Simulation summary

r²SCAN predicts that AgHg2InSe2S2 [#42] has a volume of 27.0 Å³/atom. r²SCAN gives sodium hexafluoroiridate(IV) [#162] a volume of 13.2 Å³/atom. PBEsol predicts that ScPd2Sb [#225] has a volume of 17.3 Å³/atom. r²SCAN gives Ag3TlZrS4 [#215] a volume of 27.4 Å³/atom. PBEsol predicts that Mn3CoNi4 [#123] ((001) plane strained biaxially by -3%) has a volume of 10.2 Å³/atom. HSE06 predicts that Ba4SbTe2I [#69] has a volume of 44.4 Å³/atom. PBEsol predicts that Ni3Ag6Sn2Bi [#156] has a volume of 17.0 Å³/atom. In experiments on GaN (P63mc), the volume is 11.52 Å³/atom (diffraction). rev-vdW-DF2 gives gallium nitride [#194] a volume of 15.8 Å³/atom.